Simulation summary

[HSE06 hybrid DFT] monoclinic Sn₂ZrF₈ [C2/m]: calculated maximum gap around the Fermi energy = 4.962 eV, calculated energy separation between the highest filled and lowest empty states = 4.962 eV
[r2SCANh] monoclinic KAsS₃ [P2₁]: calculated maximum gap around the Fermi energy = 2.735 eV, calculated energy separation between the highest filled and lowest empty states = 2.735 eV
[HSEsol] Zn₂SiO₄-V, silicon-site gold (Au(Si)), 1 in 4: calculated maximum gap around the Fermi energy = 1.843 eV, calculated energy separation between the highest filled and lowest empty states = 1.176 eV, total spin moment ms of the cell = 1 μ_B, largest local spin magnetic moment μ_spin = 0.343 μ_B; vs expt.: undoped Zn2SiO4 (willemite, R-3): band gap 5.4 eV
[HSE12] hexagonal In₉Ga₃SbSe₁₁ [P6̄2m], middle pair: calculated maximum gap around the Fermi energy = 0.454 eV, calculated energy separation between the highest filled and lowest empty states = 0.454 eV
[HSE06 hybrid DFT] monoclinic SnSiGe₂ [Cm], neutral tin antisite on the silicon site (Sn(Si)) (site 2 of 4), 32-atom cell: calculated maximum gap around the Fermi energy = 0.590 eV, calculated energy separation between the highest filled and lowest empty states = 0.590 eV
[GLLB-SC] pyrite-type GeN2 [Pa-3], Cl substituting for N, 12.5% Cl: calculated maximum gap around the Fermi energy = 2.060 eV, calculated energy separation between the highest filled and lowest empty states = 2.060 eV
[AM05] chalcopyrite AgAlTe₂, silver-site tungsten (W(Ag)), 1 in 8 (remark: doubtful: a missing or small moment may come from starting with too little spin, or none): calculated maximum gap around the Fermi energy = 0.638 eV, calculated energy separation between the highest filled and lowest empty states = 0.000 eV; vs expt.: undoped AgAlTe2 (chalcopyrite, I-42d): band gap 2.27 eV (300 K)
[SOGGA11] triclinic BaCrP₂O₇ [P1̄], chromium-site gold (Au(Cr)), 1 in 4 (remark: doubtful): calculated maximum gap around the Fermi energy = 0.460 eV
[r2SCAN meta-GGA] tetragonal BeP₂ [P4₁2₁2], beryllium-site lithium (Li(Be)), 1 in 16: calculated maximum gap around the Fermi energy = 1.020 eV, calculated energy separation between the highest filled and lowest empty states = 0.000 eV
[RS-DDH] In5Ga3Se5S3 [P3m1], neutral S-on-Ga antisite (site 3 of 3), 48-atom cell: calculated maximum gap around the Fermi energy = 0.490 eV, calculated energy separation between the highest filled and lowest empty states = 0.271 eV, total spin moment ms of the cell = 1 μ_B, largest local spin magnetic moment μ_spin = 0.237 μ_B
[r2SCAN+D3(BJ)] rhombohedral Cd₂Zn₂Se₃Te [R3m], cadmium-site copper (Cu(Cd)) (site 1 of 2), 1 in 8 (remark: doubtful: the moment doesn't fit the electron count, so bands are partly filled on this k-mesh): calculated maximum gap around the Fermi energy = 0.886 eV, calculated energy separation between the highest filled and lowest empty states = 0.000 eV
[DSH] orthorhombic In₂GaP₃ [Pmm2], phosphorus-site antimony (Sb(P)) (site 4 of 4), 1 in 12: calculated maximum gap around the Fermi energy = 1.160 eV, calculated energy separation between the highest filled and lowest empty states = 1.160 eV
[HSE06 hybrid DFT] monoclinic HfTiO₄ [P2₁], neutral hafnium-site vacancy (V(Hf)), 24-atom cell (remark: doubtful): calculated maximum gap around the Fermi energy = 1.768 eV; vs expt.: HfTiO4 (orthorhombic, Pbcn): optical gap 3.42 eV (nanostructure, nanocrystalline sputtered film, allowed indirect transition, optical transmission)
[EV93] tetragonal Sr₂CuCrO₃S [P4/nmm], copper-site nickel (Ni(Cu)), 25% Ni (remark: doubtful: the moment doesn't fit the electron count, so bands are partly filled on this k-mesh): calculated maximum gap around the Fermi energy = 0.628 eV, calculated energy separation between the highest filled and lowest empty states = 0.000 eV
[r2SCAN meta-GGA] trigonal Cd₈SSe₇ [P3m1], cadmium-site indium (In(Cd)) (site 7 of 8), 1 in 24: calculated maximum gap around the Fermi energy = 0.827 eV, calculated energy separation between the highest filled and lowest empty states = 0.000 eV
[HSE06 hybrid DFT] trigonal Cs₂PuCl₆ [P3̄m1], chlorine-site sulfur (S(Cl)), 1 in 18: calculated maximum gap around the Fermi energy = 2.087 eV, calculated energy separation between the highest filled and lowest empty states = 2.087 eV, total spin moment ms of the cell = 11 μ_B, largest local spin magnetic moment μ_spin = 4.246 μ_B
[HSE06 hybrid DFT] hexagonal La2O3 [P-3m1], neutral H interstitial, 30-atom cell: calculated maximum gap around the Fermi energy = 4.739 eV, calculated energy separation between the highest filled and lowest empty states = 0.000 eV; vs expt.: undoped La2O3 (P-3m1): band gap 5.4 eV (single crystal, optical absorption edge)
[HSE12] monoclinic ZnP₂, phosphorus-site palladium (Pd(P)) (site 1 of 4), 1 in 32: calculated maximum gap around the Fermi energy = 1.072 eV, calculated energy separation between the highest filled and lowest empty states = 1.072 eV, total spin moment ms of the cell = 1 μ_B, largest local spin magnetic moment μ_spin = 0.220 μ_B; vs expt.: undoped ZnP2 (beta, monoclinic, P21/c): band gap 1.6 eV (exciton optical spectroscopy)
[HSEsol] monoclinic GaAl₃N₄ [Cc], neutral gallium antisite on the aluminum site (Ga(Al)) (site 3 of 3), 32-atom cell: calculated maximum gap around the Fermi energy = 4.409 eV, calculated energy separation between the highest filled and lowest empty states = 4.409 eV; vs expt.: Al0.75Ga0.25N (alloy, wurtzite, P63mc): band gap 5.25 eV (film, 300 K, deep-UV photoluminescence)
[sX-LDA] monoclinic In₄Se₃S [Pm], neutral selenium-site vacancy (V(Se)) (site 1 of 3), 32-atom cell: calculated maximum gap around the Fermi energy = 0.956 eV, calculated energy separation between the highest filled and lowest empty states = 0.956 eV
[HSE06 hybrid DFT] tetragonal YScIn₂N₄ [P4mm], indium-site silicon (Si(In)) (site 1 of 2), 1 in 8: calculated maximum gap around the Fermi energy = 1.301 eV, calculated energy separation between the highest filled and lowest empty states = 0.000 eV
[HSE12s] KFeMo2O8 [P-3m1]: calculated maximum gap around the Fermi energy = 4.208 eV, calculated energy separation between the highest filled and lowest empty states = 4.208 eV, largest local spin magnetic moment μ_spin = 4.321 μ_B
[DFT (PBEsol)] monoclinic ZnAs₂, arsenic-site chlorine (Cl(As)) (site 3 of 4), 1 in 16: calculated maximum gap around the Fermi energy = 0.317 eV, calculated energy separation between the highest filled and lowest empty states = 0.317 eV; vs expt.: undoped ZnAs2 (P21/c): band gap 0.92 eV
[r2SCAN+D3(BJ)-ATM] monoclinic B₆As₅Sb [Pm], neutral arsenic-site vacancy (V(As)) (site 4 of 5), 48-atom cell: calculated maximum gap around the Fermi energy = 0.235 eV, calculated energy separation between the highest filled and lowest empty states = 0.000 eV